Experiment gives unstrained MgBr2 (P-3m1) a band gap of 8.2 eV. r2SCAN+D3(BJ) gives CdI2-type magnesium bromide in P-3m1, no. 164 (at a (0001) biaxial strain of -0.5%) a theoretical maximum bandgap in the neighbourhood of the Fermi energy of 5.282 eV and a theoretical electronic gap between occupied and empty levels of 5.282 eV.
PBEsol0 predicts that Cl_{O} (site 3 of 4) in HfTi3O8 in P2/m, no. 10 (with 12.5% chlorine) has a theoretical maximum bandgap in the neighbourhood of the Fermi energy of 2.489 eV, a theoretical electronic gap between occupied and empty levels of 0.681 eV, a net spin magnetisation per cell of 1 μ_B and a maximum local spin moment of 0.497 μ_B.
In the lab, undoped ZrO2 (phase not stated) shows a band gap of 5.8 eV (indirect). HSE06@PBE gives neutral V_{O} in zirconia in Pbcn, no. 60 (supercell of 24 atoms) a theoretical maximum bandgap in the neighbourhood of the Fermi energy of 3.713 eV and a theoretical electronic gap between occupied and empty levels of 1.994 eV.
PBE gives neutral V_{O} (site 11 of 12) in ScAlGa6O12 in P1, no. 1 (supercell of 40 atoms) a theoretical maximum bandgap in the neighbourhood of the Fermi energy of 1.910 eV and a theoretical electronic gap between occupied and empty levels of 1.910 eV.
In the lab, BaZrO3 (Pm-3m) shows a band gap of 5.0 eV (perovskite, powder, optical spectroscopy). rSCAN gives cubic barium zirconate a theoretical maximum bandgap in the neighbourhood of the Fermi energy of 3.686 eV and a theoretical electronic gap between occupied and empty levels of 3.686 eV.
AM05 gives In_{Mg} in MgZnSi2O6 in R3, no. 146 (1 of 4 replaced) a theoretical maximum bandgap in the neighbourhood of the Fermi energy of 3.605 eV and a theoretical electronic gap between occupied and empty levels of 0.000 eV.
HSE06@PBE predicts that a neutral Al-on-In antisite in In2GaAlO6 in P-6m2 (40-atom cell) has a theoretical maximum bandgap in the neighbourhood of the Fermi energy of 3.334 eV and a theoretical electronic gap between occupied and empty levels of 3.334 eV.
HSE06@PBE predicts that Ge_{As} in KAs4O6Cl in P6/mmm, no. 191 (1 of 12 replaced) has a theoretical maximum bandgap in the neighbourhood of the Fermi energy of 2.089 eV, a theoretical electronic gap between occupied and empty levels of 1.635 eV, a net spin magnetisation per cell of 1 μ_B and a maximum local spin moment of 0.200 μ_B.
HSE06 predicts that neutral V_{Fe} in rhombohedral bismuth ferrite (supercell of 40 atoms) has a theoretical maximum bandgap in the neighbourhood of the Fermi energy of 1.248 eV, a theoretical electronic gap between occupied and empty levels of 1.248 eV, a net spin magnetisation per cell of 2 μ_B and a maximum local spin moment of 3.947 μ_B.
PBEsol gives neutral Se_{S} (site 2 of 3) in Zn5S3SeTe in Imm2, no. 44 (supercell of 30 atoms) a theoretical maximum bandgap in the neighbourhood of the Fermi energy of 1.121 eV and a theoretical electronic gap between occupied and empty levels of 1.121 eV.
As measured, undoped LaGaO3 (orthorhombic perovskite, Pnma) has a band gap of 4.4 eV. r2SCAN+D3(BJ) predicts that Ti substituting for La in LaGaO3 in Imma (1 in 6) has a theoretical maximum bandgap in the neighbourhood of the Fermi energy of 2.688 eV and a theoretical electronic gap between occupied and empty levels of 1.101 eV.
Measurements on Al0.5In0.5N (alloy, wurtzite, P63mc) find an optical gap of 2.56 eV (film, sputtered on sapphire, degenerate n-type 10^20-10^21 cm-3, Burstein-Moss shifted). PBE0 gives InAlN2 in R3m, no. 160 a theoretical maximum bandgap in the neighbourhood of the Fermi energy of 2.664 eV and a theoretical electronic gap between occupied and empty levels of 2.664 eV.
HSE06 predicts that SnSi3 in P-3m1, no. 164 has a theoretical maximum bandgap in the neighbourhood of the Fermi energy of 0.490 eV and a theoretical electronic gap between occupied and empty levels of 0.490 eV.
PBE gives Al3As2Sb in P3m1, no. 156 a theoretical maximum bandgap in the neighbourhood of the Fermi energy of 0.598 eV and a theoretical electronic gap between occupied and empty levels of 0.598 eV.
HSE06+D3(BJ) gives MgCd2ZnS2O2 in Amm2 a theoretical maximum bandgap in the neighbourhood of the Fermi energy of 2.282 eV and a theoretical electronic gap between occupied and empty levels of 2.282 eV.
When BaTiO3 (P4mm) is measured, the band gap is 3.3 eV (tetragonal). r2SCAN+D3(BJ)-ATM predicts that tetragonal BaTiO3 in P4mm has a theoretical maximum bandgap in the neighbourhood of the Fermi energy of 2.239 eV and a theoretical electronic gap between occupied and empty levels of 2.239 eV.